First-principles data

[DFT (r2SCAN)] mercury(II) metavanadate (space group C2/m, no. 12) (remark: with a line 80% as strong at 299 cm⁻¹): Raman shift of the strongest line from 120 to 400 cm⁻¹ = 170 cm⁻¹
[DFT (PBEsol)] hexagonal lithium iodide, window: 120 400: Raman shift of the strongest line from 120 to 400 cm⁻¹ = 263 cm⁻¹, differential Raman cross-section per unit volume of the most intense peak between 120 and 400 cm⁻¹ = 16.2 10⁻⁹ per cm and steradian, combined scattering efficiency of all Raman peaks from 120 to 400 cm⁻¹ (longitudinal optical phonons omitted) = 35.5 10⁻⁹ per cm and steradian, area fraction of the most intense Raman band in the 120–400 cm⁻¹ range among all bands above 50 cm⁻¹ (excluding longitudinal modes) = 46 %, maximum phonon frequency ω_max at the Gamma point (no NAC) = 307 cm⁻¹ [experiment: LiI (Fm-3m): highest zone-centre phonon = 144 cm⁻¹ (film, far-infrared transmission)]
[r²SCAN+rVV10] SnP2O4F5 (space group P4/nnc, no. 126), window: 120 400: Raman shift of the strongest line from 120 to 400 cm⁻¹ = 153 cm⁻¹, differential Raman cross-section per unit volume of the most intense peak between 120 and 400 cm⁻¹ = 46.6 10⁻⁹ per cm and steradian, combined scattering efficiency of all Raman peaks from 120 to 400 cm⁻¹ (longitudinal optical phonons omitted) = 108.0 10⁻⁹ per cm and steradian, peak area of the strongest Raman mode in the 120–400 cm⁻¹ region normalized to the area of the entire spectrum = 19 %, maximum phonon frequency ω_max at the Gamma point (no NAC) = 1211 cm⁻¹
[DFT (r2SCAN)] beta-K2SO4-type caesium tetrachlorozincate, window: 120 400: Raman shift of the strongest line from 120 to 400 cm⁻¹ = 298 cm⁻¹, differential Raman cross-section per unit volume of the most intense peak between 120 and 400 cm⁻¹ = 24.4 10⁻⁹ per cm and steradian, combined scattering efficiency of all Raman peaks from 120 to 400 cm⁻¹ (longitudinal optical phonons omitted) = 83.3 10⁻⁹ per cm and steradian, peak area of the strongest Raman mode in the 120–400 cm⁻¹ region normalized to the area of the entire spectrum = 16 %, maximum phonon frequency ω_max at the Gamma point (no NAC) = 303 cm⁻¹
[r²SCAN+D4] BiCl3 (space group P63), window: 120 400: Raman shift of the strongest line from 120 to 400 cm⁻¹ = 238 cm⁻¹, differential Raman cross-section per unit volume of the most intense peak between 120 and 400 cm⁻¹ = 993.8 10⁻⁹ per cm and steradian, combined scattering efficiency of all Raman peaks from 120 to 400 cm⁻¹ (longitudinal optical phonons omitted) = 2345.6 10⁻⁹ per cm and steradian, peak area of the strongest Raman mode in the 120–400 cm⁻¹ region normalized to the area of the entire spectrum = 15 %, maximum phonon frequency ω_max at the Gamma point (no NAC) = 275 cm⁻¹
[r²SCAN+rVV10] Tl3PbCl5 (space group P212121, no. 19), window: 120 400: Raman shift of the strongest line from 120 to 400 cm⁻¹ = 203 cm⁻¹, differential Raman cross-section per unit volume of the most intense peak between 120 and 400 cm⁻¹ = 173.9 10⁻⁹ per cm and steradian, combined scattering efficiency of all Raman peaks from 120 to 400 cm⁻¹ (longitudinal optical phonons omitted) = 327.4 10⁻⁹ per cm and steradian, peak area of the strongest Raman mode in the 120–400 cm⁻¹ region normalized to the area of the entire spectrum = 17 %, maximum phonon frequency ω_max at the Gamma point (no NAC) = 205 cm⁻¹
[DFT (PBEsol)] KMoO3F (space group Pnma, no. 62), window: 120 400: Raman shift of the strongest line from 120 to 400 cm⁻¹ = 200 cm⁻¹, differential Raman cross-section per unit volume of the most intense peak between 120 and 400 cm⁻¹ = 348.4 10⁻⁹ per cm and steradian, combined scattering efficiency of all Raman peaks from 120 to 400 cm⁻¹ (longitudinal optical phonons omitted) = 842.5 10⁻⁹ per cm and steradian, peak area of the strongest Raman mode in the 120–400 cm⁻¹ region normalized to the area of the entire spectrum = 15 %, maximum phonon frequency ω_max at the Gamma point (no NAC) = 972 cm⁻¹
[DFT (r2SCAN)] KGeBrF2 (space group P21/m, no. 11), window: 120 400: Raman shift of the strongest line from 120 to 400 cm⁻¹ = 146 cm⁻¹, differential Raman cross-section per unit volume of the most intense peak between 120 and 400 cm⁻¹ = 1159.9 10⁻⁹ per cm and steradian, combined scattering efficiency of all Raman peaks from 120 to 400 cm⁻¹ (longitudinal optical phonons omitted) = 1260.8 10⁻⁹ per cm and steradian, peak area of the strongest Raman mode in the 120–400 cm⁻¹ region normalized to the area of the entire spectrum = 60 %, maximum phonon frequency ω_max at the Gamma point (no NAC) = 556 cm⁻¹